First-principles data

compound, space group, method, C33 [GPa], C44 [GPa], C66 [GPa], measured
"spinel cobalt(II,III) oxide", -, r²SCAN+D4, 321, 110, 110, -
TmPO4, I41/amd, LAK, 398, 84.8, 22.7, "C44 = 67 GPa (zircon, earlier measurement), C66 = 16 GPa (zircon, earlier measurement)"